First-principles data

We ran DFT (LDA) on Cs2KMoBrF5 [I4mm] (+1.5% biaxial strain in the (001) plane) and found that its highest spin moment of any atom is 2.515 μ_B.
When monoclinic PS [C2/c] is calculated with r2SCAN+D3(BJ) (remark: without LO-TO splitting), the highest Γ-point phonon frequency is 471 cm^-1.
When Y3Ni2CuAl3 [P-62m] is calculated with MACE-MPA-0 (machine-learned potential), the bulk modulus B is 83 GPa.
When monoclinic B4N3P [Pm] is calculated with DFT-HSE06, the volume per atom is 7.2 Å^3/atom.
When tetragonal NaAgCdGeSe4 [I-4] (under uniaxial strain of -0.5% in the [100] direction) is calculated with GW (G0W0@HSE06), the calculated direct band gap is 2.234 eV.
When rhombohedral zirconium tin nitride (Zr2SnN) [R3m] is calculated with DFT-r2SCAN, the ΔHf is -1.22 eV per atom.
We ran vdW-DF-cx on PoGa2S4 [I4/m] (+2.4% biaxial strain in the (001) plane) and found that its volume per atom is 23.9 Å^3/atom.
When rhombohedral MgZrO3 (magnesium zirconate) [R3c] is calculated with PET-OMAD-S (machine-learned potential), the VRH shear modulus G is 81.80 GPa, the modulus of elasticity (Hill average) is 208.4 GPa, the elastic stiffness constant C11 is 280.8 GPa, the elastic stiffness constant C12 is 122.6 GPa, the elastic stiffness constant C13 is 92.49 GPa and the elastic stiffness constant C33 is 223.0 GPa.
We ran DFT-HSE06 on tetragonal barium silver silicide (BaAg2Si2) [I4/mmm] ((110) in-plane biaxial strain of -1%) and found that its volume per atom is 21.6 Å^3/atom.
When hexagonal titanium telluride (Ti2Te) [P63/mmc] is calculated with RPA@r2SCAN, the ΔHf is -0.36 eV per atom.
We ran DFT-PBEsol on monoclinic barium titanium oxide (Ba2Ti3O8) [C2/m] and found that its volume per atom is 14.2 Å^3/atom.
When zinc-blende magnesium telluride (under uniaxial strain of +2% in the [110] direction) is calculated with DFT-PBEsol, the volume per atom is 33.6 Å^3/atom. As measured, unstrained MgTe (P63mc) has a volume of 32.42 Å³/atom (diffraction).